rhombohedral PbGePAs (#160), P = 2 GPa
functional: PBE+D3
cell volume per atom: 27.9 Å³/atom

KFeHf2O6 (Amm2)
functional: SevenNet-0 (machine-learned potential)
cell volume per atom: 14.1 Å³/atom

orthorhombic InSc₂BN₄ (#65)
functional: DFT-PBE
remark: without LO-TO splitting
ω_max(Γ): 681 cm-1

monoclinic NiCoGeSi (#4), under biaxial strain of +1.5% in the (010) plane
functional: DFT-PBEsol
cell parameter a: 4.580 Å
cell length b: 4.471 Å
cell parameter along the c axis: 4.592 Å
density: 7.712 g/cm^3
mean nearest-neighbour distance: 2.337 Å
minimum first-shell coordination distance d_min of Si: 2.307 Å

Na4FeF7 (F-43m)
functional: DFT (r2SCAN)
total magnetic moment per atom: 0.42 Bohr magnetons per atom

Co3NiCu3Zn (P-6m2), at 6 GPa
functional: DFT-PBEsol
cell volume per atom: 10.8 Å³/atom

wurtzite MgO
functional: DFT-PBEsol
density: 2.820 g/cm^3
mean nearest-neighbour distance: 1.976 Å
cell parameter a: 3.303 Å
cell parameter along the c axis: 5.025 Å
shortest interatomic distance involving Mg: 1.976 Å
expt.: MgO (periclase, Fm-3m): density 3.58 g/cm³ (298 K)

orthorhombic Bi₂S₃
functional: PBE+D3(BJ)
cell volume per atom: 24.2 Å³/atom
expt.: volume 25.35 Å³/atom (diffraction)

rock-salt AgCl (Fm-3m)
functional: DFT (r2SCAN)
cell volume per atom: 21.3 Å³/atom
expt.: volume 21.33 Å³/atom (diffraction)

cubic Co₇Ti₄Ge₆ (#229)
functional: DFT (r2SCAN)
electronic density of states near the Fermi level (within about 0.4 eV): 0.541 states/eV per atom

Pt3PdGe2Si2 (Pm)
functional: DFT (LDA)
formation energy from the elements: -0.61 eV per atom

monoclinic AlCo₂CuO₄ (#12), under biaxial strain of +1.5% in the (001) plane
functional: AM05
electronic density of states near the Fermi level (within about 0.2 eV): 0.330 states/eV per atom

half-Heusler MnNiSb (#216)
functional: DFT-PBE
total magnetic moment per atom: 1.33 Bohr magnetons per atom
expt.: saturation moment per atom 1.3 μB (half-Heusler, approximate value)

monoclinic Ta₃LaO₉ (#12), ε_[010] = +1%, uniaxial
functional: DFT-PBEsol
cell volume per atom: 14.1 Å³/atom
expt.: unstrained Ta3LaO9 (Pnma): volume 12.11 Å³/atom (diffraction)

rhombohedral TiMg₂SiO₆ (#146)
functional: DFT (LDA)
remark: doubtful: it includes the strain energy of another functional's geometry
formation energy from the elements: -3.16 eV per atom

monoclinic Zn₆MgO₇ (#12), +2.4% axial strain along [010] at fixed cross-section
functional: DFT (r2SCAN)
remark: doubtful
directionally averaged hole effective mass (harmonic mean): 1.062 mₑ

rhombohedral InAgCl₂ (#166)
functional: PET-MAD-S 1.6 (machine-learned potential)
lowest zone-center optical phonon frequency (negative if imaginary): 38.82 cm-1

TaNbO4 (P21/c), +3.6% biaxial strain in the (100) plane
functional: DFT (r2SCAN)
cell volume per atom: 12.2 Å³/atom

cubic Ge₃N₄ (#220)
functional: TPSS
cell volume per atom: 11.8 Å³/atom

trigonal ZnGe₂SnO₅ (#156)
functional: rVV10
bulk modulus B: 51 GPa

PtNiAl2 (P21)
functional: DFT-PBEsol
minimum first-shell coordination distance d_min of Pt: 2.485 Å
longest center-to-vertex distance in the Pt coordination polyhedron: 2.963 Å

C15 V₂Ta (#227), under biaxial strain of +2.4% in the (001) plane
functional: PET-OMAD-S (machine-learned potential)
remark: without LO-TO splitting
ω_max(Γ): 370 cm-1

perovskite-type Rh₃ErC
functional: DFT-PBE
computed band-gap energy: 0.00 eV

trigonal CuAl₂ (#164), under biaxial strain of +4.5% in the (112̄0) plane
functional: PET-OMat-S (machine-learned potential)
cell volume per atom: 15.4 Å³/atom
expt.: unstrained CuAl2 (I4/mcm): volume 14.96 Å³/atom (diffraction)

HgZnSiTe4 (I-4)
functional: DFT-PBE
remark: without LO-TO splitting
ω_max(Γ): 340 cm-1

cubic CdSe (#216), ε_[001] = +3%, uniaxial
functional: DFT-PBE
cell volume per atom: 30.0 Å³/atom
expt.: unstrained CdSe (P63mc): volume 28.05 Å³/atom (diffraction)

tetragonal Hf₂PbBaO₆ (#123)
functional: DFT-PBE
cell volume per atom: 14.6 Å³/atom

CoAuCuIn (F-43m), -2.4% biaxial strain in the (110) plane
functional: DFT-PBE
computed band-gap energy: 0.00 eV

tetragonal HfSrS₃ (#99)
functional: HSE06@PBE
computed lowest direct bandgap: 2.243 eV

Ba2FeVO6 (Pmm2), -2.4% uniaxial strain along [100]
functional: DFT-PBEsol
longest center-to-vertex distance in the V coordination polyhedron: 1.907 Å
strain averaged over the two transverse directions: 1.067 %

tetragonal CaFCl (#129)
functional: SevenNet-l3i5 (machine-learned potential)
Hill shear modulus: 21.81 GPa
Hill Young's modulus E_H: 56.25 GPa
second-order elastic constant C11: 95.80 GPa
second-order elastic constant C12: 32.49 GPa
second-order elastic constant C13: 37.46 GPa
second-order elastic constant C33: 39.69 GPa

NbSnPtS6 (Cm), -0.8% biaxial strain in the (010) plane
functional: PBE+D3(BJ)
computed band-gap energy: 0.00 eV